Calculated properties

ZrFe4Si2 (space group Pnnm, No. 58), elements: metals
functional: r2SCAN
energy of the cheapest swap of two unlike atoms: 1.75 eV

Lu2AgGa (space group Fm-3m)
functional: r2SCAN
density: 10.13 g/cm³
energy above competing phases: 12 meV/atom
cohesive energy: 4.08 eV/atom
states at Fermi level: 0.44 per eV per atom

Ba4Ti2Nb10O17F2 (space group I4/mmm, No. 139)
functional: r2SCAN
density: 6.53 g/cm³
cohesive energy: 6.53 eV/atom
states at Fermi level: 0.251 per eV per atom

Mo9Zn7Al20 (space group C2/m)
functional: OFR2
density: 5.90 g/cm³
states at Fermi level: 0.19 per eV per atom

Ti3Re2AlB4 (space group P63/mmc), (0001) surface
functional: r2SCAN
work function: 4.2 eV

(110) CsBaCaH3S surface (space group I4mm, No. 107)
functional: r2SCAN
surface energy: 0.4 J/m²

LiLa2CoO6 (space group I4/m, No. 87)
functional: r2SCAN
volume: 11 Å³ per atom

Ba4AgMo5O20 (space group I41/a, No. 88)
functional: r²SCAN+U
remark: the magnetic order is undecided
magnetic moment: 0.0 μB per atom

Mg4MnGe3O12 (space group R-3, No. 148)
functional: r²SCAN+U
theoretical band gap: 3.3 eV

(01-12) ordered W0.875Mo0.125 surface (space group R-3m, No. 166)
functional: r2SCAN
remark: on (01−12), next to Mo and W
barrier to splitting adsorbed H2O in r2SCAN: 0.45 eV
energy of H2O's fragments side by side in r2SCAN: -1.90 eV
transition-state energy for splitting H2O in r2SCAN: -0.21 eV

Ba3Y4O9 (space group R32, No. 155)
functional: HSE06
theoretical band gap: 4.8 eV
expt.: Ba3Y4O9 (R3): band gap = 5.59 eV (powder, diffuse reflectance)

KNi4Sc16Ge4Te16 (space group P2/m, No. 10)
functional: r²SCAN+rVV10
formation energy: -1.3 eV per atom